Compound, Space group, System, Method, Remark, Result, observed
In6P3NSb2, No. 156, -, PET-MAD-S 1.6 (machine-learned potential), -, bulk modulus B 59 GPa, -
TaNb3S8, No. 44, pressure: 1.5 GPa, optB88-vdW, -, DOS near E_F (about ±0.4 eV) 0.690 states/eV per atom, -
Ag2CoGeSe4, No. 31, ferromagnetic alignment, HISS, -, net spin moment 0.38 Bohr magnetons per atom, -
YGa, No. 63, -, DFT-PBEsol, -, mean atomic volume 23.1 Å³/atom, volume 23.79 Å³/atom (diffraction)
Cd2SSe, No. 141, -, DFT-r2SCAN, -, mean atomic volume 21.7 Å³/atom, -
Cu2MnGa, Fm-3m, -, DFT-PBEsol, -, E_f -0.02 eV atom⁻¹, -
Si7Ge2Sn5, No. 160, pressure: 4 GPa, DFT-PBEsol, -, mean atomic volume 23.9 Å³/atom, -
PdPt2AgO6, No. 65, -, SOGGA, -, DOS near E_F (about ±0.2 eV) 0.365 states/eV per atom, -
AcRuCoO6, P312, -2% biaxial strain in the (10-10) plane, DFT-r2SCAN, -, mean atomic volume 12.8 Å³/atom, -
InGa3N2As2, No. 156, -, DFT-r2SCAN, -, E_f -0.22 eV atom⁻¹, -
CrNi3, P63/mmc, -, DFT-PBEsol, not the ground state, net spin moment 0.50 Bohr magnetons per atom, -
TiCoGe, No. 194, -, WC, doubtful: it includes the strain energy of another functional's geometry, total-energy difference E − E_P-62m 53.40 meV per atom, -
Ce2CuAuO2S2, No. 11, -, optPBE-vdW, doubtful: it includes the strain energy of another functional's geometry, E_f -2.03 eV atom⁻¹, -
Na2ZnSiSe4, No. 82, pressure: 6 GPa, TASK, -, hole conductivity effective mass (directional harmonic mean) 0.589 m0, -
Li9BiSb2, No. 71, -1.5% (001) biaxial strain, mTASK, -, hole conductivity effective mass (directional harmonic mean) 0.323 m0, -
ZnAlSbSe, No. 160, -, MACE-MPA-0 (machine-learned potential), -, lowest q = 0 optical phonon frequency ν_opt (minus sign if imaginary) 46.43 cm⁻¹, -
Mg3CdBeSeTe4, No. 8, -, DFT-PBEsol, -, bulk modulus B 41 GPa, -
TiFe2In, No. 123, ↑↓↑↓ spin order, DFT-r2SCAN, -, net spin moment 0.00 Bohr magnetons per atom, -
Cs2CdF4, I4/mmm, -, HSEsol, -, polycrystalline shear modulus in the Voigt-Reuss-Hill approximation 15.40 GPa; Hill Young's modulus E_H 40.87 GPa; elastic tensor component C11 74.50 GPa; elastic tensor component C12 21.81 GPa; elastic tensor component C13 24.33 GPa; elastic tensor component C33 64.47 GPa, -
CsRbNaYCl6, F-43m, -0.8% biaxial strain in the (001) plane, DFT-PBEsol, -, ρ 3.059 g cm⁻³; mean nearest-neighbour distance 2.827 Å; min. Rb–1NN distance 3.721 Å; longest center-to-vertex distance in the Rb coordination polyhedron 3.743 Å; perpendicular strain ε_⊥ along the (001) normal 0.342 %, -
Mg8Al, No. 139, -, PET-OMat-S (machine-learned potential), -, "elastic tensor component C44 20.22 GPa; Poisson's ratio (Voigt–Reuss–Hill average) 0.298; speed of sound (longitudinal, polycrystalline) 5.705 km/s; v_t (polycrystal) 3.060 km/s; Debye temperature (elastic) 362.8 K", -
Ti4CoNiAl5, No. 6, -, DFT-r2SCAN, -, mean atomic volume 15.3 Å³/atom, -
WVS4, Cmm2, -, rev-vdW-DF2, -, DOS near E_F (about ±0.2 eV) 0.503 states/eV per atom, -
NaCuSe, No. 67, -, DFT-r2SCAN, doubtful: it relaxed to a cell whose proportions differ from the given one's by over 8%, median photon energy hν for optical transitions 5.315 eV, -
C4H10Br2CuN10, No. 2, pressure: 4 GPa, r²SCAN+D3(BJ), -, lattice parameter along the a axis 4.881 Å; lattice parameter b 6.090 Å; c lattice constant 8.772 Å; ρ 2.806 g cm⁻³; mean nearest-neighbour distance 1.281 Å; min. H–1NN distance 1.020 Å, "C4H10Br2CuN10 (P-1): a = 5.222, b = 6.508, c = 9.117 Å (295 K, X-ray powder diffraction, on the paper's own axes)"
Au6InGe, No. 47, -, MACE-MPA-0 (machine-learned potential), -, mean atomic volume 19.1 Å³/atom, -
ReB3, R-3m, -3% biaxial strain in the (0001) plane, DFT-r2SCAN, -, lattice parameter along the a axis 5.021 Å; c lattice constant 9.644 Å; ρ 10.35 g cm⁻³; mean nearest-neighbour distance 1.799 Å; min. B–1NN distance 1.655 Å; longest center-to-vertex distance in the B coordination polyhedron 1.712 Å, -
MnCoGe, No. 107, -, DFT-PBEsol, -, net spin moment 0.98 Bohr magnetons per atom, "MnCoGe (Pnma): saturation moment per atom 1.29 μB (polycrystal, 2 K, magnetometry to 7 T)"
CoAg2Cu, No. 123, -, r²SCAN+SOC, -, net spin moment 0.49 Bohr magnetons per atom, -
SnTeSe4, C2/m, -, DFT (LDA), doubtful: it relaxed to a cell whose proportions differ from the given one's by over 8%, bulk modulus B 49 GPa, -
Rh5Al3, Cmmm, -, DFT-r2SCAN, -, mean atomic volume 13.5 Å³/atom, -
LaH2Cl, No. 166, -, DD-r²SCANH, -, theoretical minimum direct band gap 4.316 eV, -